Ti$_{2}$Sc$_{3}$Ge$_{3}$ (Cmcm); DFT-r2SCAN; bulk modulus: 97 GPa
TiAl$_{23}$GdSi$_{5}$O$_{48}$ (Pm); DFT-r2SCAN (remark: the magnetic order is undecided); magnetic moment: 0.1 μB per atom
Cd2SiS4 (I-4); r2SCAN+rVV10; bulk modulus: 42 GPa
(213) ReNb$_{2}$ surface (I4/mmm); DFT-r2SCAN; work function: 3.8 eV
Cd$_{3}$Cs$_{2}$S$_{4}$ (Ibam), neutral V$_{Cd}$; r2SCAN+rVV10; change of the net moment by a vacancy: 0.00 μB
SbF3 (Ama2); r2SCAN+rVV10; density: 4.79 g/cm³; energy above competing phases: -81 meV/atom; cohesive energy: 3.84 eV/atom; vs experiment: density = 4.38 g/cm³ (orthorhombic, 298 K), cohesive energy = 3.66 eV per atom (heats of formation)
Pt$_{2}$NiTh$_{3}$ (Cmcm); DFT-r2SCAN; density: 13.33 g/cm³; energy above competing phases: 21 meV/atom; cohesive energy: 6.62 eV/atom; states at Fermi level: 0.64 per eV per atom
Hf$_{2}$Sc$_{2}$BaN$_{5}$ (R$\bar{3}$m); DFT-r2SCAN; formation energy: -1.9 eV per atom
BaIrO2 (Cmcm); DFT-r2SCAN; formation energy: -1.8 eV per atom
KSm3Ni2Cu6Si6As2 (P-4m2); r2SCAN, with faces that a learned potential relaxed and DFT didn't; formation energy of a 5 nm particle, from slabs that a learned potential relaxed and DFT didn't: -0.448 eV per atom
Ru3Ge4As3 (Im-3m); r2SCAN+rVV10; shear modulus: 109 GPa; Young's modulus: 268 GPa
IrInSn (F-43m), (110) surface; r2SCAN+rVV10; surface energy: 1.3 J/m²
Co$_{3}$PaB$_{2}$ (P6/mmm); DFT-r2SCAN; formation energy: -0.4 eV per atom
Ba$_{4}$SiTe$_{2}$ (I$\bar{4}$2d); DFT-r2SCAN; magnetic moment: 0.0 μB per atom
Al$_{6}$MgGeP$_{8}$ (Pmn2$_{1}$); DFT-r2SCAN; density: 2.51 g/cm³; energy above competing phases: 15 meV/atom; cohesive energy: 4.03 eV/atom
NiCaSr (P2$_{1}$/m); r2SCAN+rVV10; largest atomic moment: 0.21 μB; magnetisation: 0.00 T; size of the spin polarisation at Fermi level: 0.00 %; lead of parallel spins over the best other order: -6 meV per magnetic atom
AlNdCaO$_{4}$ (Cmcm); DFT-HSE06 (remark: 4f levels left out); calculated band gap: 4.7 eV
Ga$_{15}$CuY$_{16}$O$_{48}$ (P$\bar{1}$); r2SCANh; volume: 11 Å³ per atom
BeLa$_{2}$GeO$_{6}$ (Fm$\bar{3}$m); HSEsol; magnetic moment: 0.0 μB per atom
Ag2In8As7Te3 (P1); DFT-r2SCAN; volume: 30 Å³ per atom
mercury thiogallate (HgGa$_{2}$S$_{4}$) (I$\bar{4}$); HSE06+D3; volume: 22 Å³ per atom; vs experiment: volume = 22.21 Å³/atom (diffraction)
Sr3CaHfO6 (R-3c), (11-20) surface; DFT-r2SCAN; ionization energy: 4.0 eV
Al$_{2}$Zn$_{2}$Ru$_{5}$NaAs (P4/nmm); DFT-r2SCAN; formation energy: -0.3 eV per atom
(11$\bar{2}$1) Fe$_{3}$ScSi$_{2}$ surface (P6/mmm); DFT-r2SCAN; surface energy: 2.1 J/m²
La2MnNbO6 (P21/c), (101) surface; DFT-r2SCAN; surface energy: 1.0 J/m²
Re2B (I4/mcm); DFT-r2SCAN; formation energy: -0.2 eV per atom
(210) Ir$_{2}$FeLi surface (Fm$\bar{3}$m); DFT-r2SCAN; surface energy: 2.4 J/m²
PdNi$_{2}$Nb (P2$_{1}$/m); DFT-r2SCAN; magnetic moment: 0.0 μB per atom
β-silicon nitride, neutral V$_{N}$; DFT-r2SCAN; change of the net moment by a vacancy: 1 μB
Be$_{2}$NiCo$_{3}$Si$_{2}$ (Pn$\bar{3}$m); DFT-r2SCAN (remark: the magnetic order is undecided); largest atomic moment: 0.80 μB; magnetisation: 0.20 T; size of the spin polarisation at Fermi level: 42 %; lead of parallel spins over the best other order: -1 meV per magnetic atom
Mo$_{3}$VCuS$_{8}$ (Pnma); DFT-r2SCAN; calculated band gap: 0.6 eV
Bi2CuSbO4(TeO3)2(010) slab (#2), slab: large; the study of adsorption in HSE06 (starting from r2SCAN's structures); adsorption energy of CO by HSE06: -0.78 eV